Computed values

orthorhombic Sn₂HfTiO₆ (Amm2, no. 38), under uniaxial strain of +2.4% in the [001] direction; GGA-PBEsol; computed minimum vertical band gap 1.956 eV
RbAuO2 (Cmcm); revPBE; computed minimum vertical band gap 1.578 eV
trigonal In₂AlSb₃ (P3m1, no. 156); HSE06; computed minimum vertical band gap 0.459 eV
monoclinic HfTiCl₈ (P2, no. 3), under uniaxial strain of -1.5% in the [001] direction; r2SCAN+rVV10; computed minimum vertical band gap 2.718 eV
zinc-blende magnesium monosulfide; WC; computed minimum vertical band gap 3.277 eV
trigonal InGa₅P₃As₃ (P3m1, no. 156), pressure: 4.5 GPa; GGA-PBE; computed minimum vertical band gap 0.844 eV
zincite (zinc monoxide); HSE06@PBE; computed minimum vertical band gap 2.578 eV [experimental value: band gap 3.44 eV (0 K)]
MgZn2O3 (Cm), Cm order with 39% unlike pairs; HSE06@PBE; computed minimum vertical band gap 3.285 eV [experimental value: MgZn2O3 (alloy, P63mc): band gap 3.99 eV (film, optical transmission)]
Ge2Sb2Se2Te3 (Cm), +1.5% uniaxial strain along [100]; mBJ; computed minimum vertical band gap 0.222 eV
S (P3121); PBE+D3(BJ); computed minimum vertical band gap 2.197 eV
cubic perovskite lead hafnium oxide; HSE06; computed minimum vertical band gap 3.544 eV [experimental value: PbHfO3 (perovskite, Pbam): band gap 3.4 eV (optical measurement)]
CaMg2Bi2 (P-3m1), +0.5% biaxial strain in the (0001) plane; HSE06@PBE; computed minimum vertical band gap 1.098 eV
GeZr2TiO8 (C2/m), on the lattice of HfZr2TiO8; GGA-PBE; computed minimum vertical band gap 1.252 eV
orthorhombic HfZrO₄ (hafnium zirconate) (Cmmm, no. 65), under uniaxial strain of +0.8% in the [001] direction; GGA-PBEsol; computed minimum vertical band gap 3.628 eV
Ag4ClI3 (P3m1), +1% uniaxial strain along [11-20]; PBE0@PBE; computed minimum vertical band gap 2.830 eV
marcasite-type FeSe2 (Pnnm), +3% uniaxial strain along [001], other dimensions held; HSE06 (remark: doubtful); computed minimum vertical band gap 2.195 eV
3R-tungsten(IV) sulfide (R3m, no. 160), (0001) in-plane biaxial strain of -1.2%; MS2; computed minimum vertical band gap 2.159 eV [experimental value: unstrained WS2 (3R, R3m): smallest direct gap 2.06 eV (77 K, A exciton transition energy, exciton binding not added)]
monoclinic YLuSi₂O₇ (C2, no. 5), [010] axis strained by +2.25%, remaining dimensions unchanged; HSE06@PBE; computed minimum vertical band gap 6.619 eV
CuPt-ordered InGaSb₂, pressure: 1 GPa; B3LYP; computed minimum vertical band gap 0.465 eV [experimental value: Ga0.5In0.5Sb (alloy, F-43m) at ambient pressure: band gap 0.43 eV]
cinnabar-type cadmium(II) telluride; HSE06 (remark: doubtful: the step to a band edge, which was taken from another method's bands, may not hold here); computed minimum vertical band gap 1.012 eV [experimental value: CdTe (F-43m): band gap 1.5 eV (bulk)]
monoclinic Mg₃N₂O₈ (P2₁/c, no. 14); PBE0@PBE; computed minimum vertical band gap 7.965 eV
hexagonal Ga₂SeS (P6̄m2, no. 187); PBE+D3(BJ); computed minimum vertical band gap 1.074 eV
Zn4S3Se (Pm), +0.75% uniaxial strain along [001]; GGA-PBEsol; computed minimum vertical band gap 1.726 eV
trigonal InBN₂ (P3m1, no. 156); HSEsol; computed minimum vertical band gap 1.886 eV
Ge5Si11 (Pm), +1% biaxial strain in the (001) plane; PBE0@PBE; computed minimum vertical band gap 1.730 eV
monoclinic Mg₂Cd₃SeTe₄ (Cm, no. 8), under uniaxial strain of +3% in the [010] direction; PBE0@PBE; computed minimum vertical band gap 2.491 eV
orthorhombic SrZnF₄ (Cmc2₁, no. 36); HSE06@PBE; computed minimum vertical band gap 7.180 eV
tetragonal K₂TaNbO₆ (P4/mmm, no. 123); GGA-PBE; computed minimum vertical band gap 1.933 eV
orthorhombic SrHfO₃ (strontium hafnium oxide) (Cmcm, no. 63), under uniaxial strain of +1% in the [100] direction; GLLB-SC; computed minimum vertical band gap 7.038 eV [experimental value: SrHfO3 (Pnma): band gap 6.1 eV (film, spectroscopic ellipsometry)]
cubic gallium(III) antimonide; LDA (remark: doubtful: the gap is so narrow that the bands may be crossed or inverted); computed minimum vertical band gap 0.130 eV [experimental value: band gap 0.8 eV (80 K, optical absorption edge)]
rhombohedral Pb₆MgSe₇ (R3̄m, no. 166); GGA-PBEsol (remark: doubtful: the gap is so narrow that the bands may be crossed or inverted); computed minimum vertical band gap 0.207 eV
rhombohedral Ga₄Br₇ (R3̄m, no. 166), +1.5% biaxial strain parallel to (0001), zero out-of-plane strain; GGA-PBEsol; computed minimum vertical band gap 1.801 eV